Simulation summary

Al1 Co2 Si2 in P$\bar{3}$m1, (0001) biaxial strain, ε = +3% by PET-OMat-S (machine-learned potential) -> V/N 13 Å³ per atom
Cu4 Ta1 Ti1 in Immm by r²SCAN -> V/N 13 Å³ per atom
Au2 Rh1 Zr1 in P4/mmm by PBEsol -> V/N 17 Å³ per atom
As1 B5 P3 Sb1 in R3m by PBEsol -> V/N 13 Å³ per atom
PtS in P42/mmc by PET-MAD-S 1.6 (machine-learned potential) -> V/N 19 Å³ per atom [experiment: volume = 18.36 Å³/atom (diffraction)]
Al1 N1 O1 Zn1 in Pmc2$_{1}$ by PBEsol -> V/N 11 Å³ per atom
Pb3SSe2 in C2/c by HSE06 -> V/N 28 Å³ per atom
Cd1 S3 Zn2 in P3m1, (11$\bar{2}$0) biaxial strain, ε = +0.8% by LDA -> V/N 20 Å³ per atom
AgMgCuSe2 in P2/c by r2SCAN+SOC -> V/N 22 Å³ per atom
W2NbSb in P42/mmc by PBEsol -> V/N 17 Å³ per atom
Fe9 Ge1 in C2/m, pressure: 10 GPa by PBEsol -> V/N 11 Å³ per atom
Cd1 Se2 Te1 Zn2 in P3m1 by MS2 -> V/N 26 Å³ per atom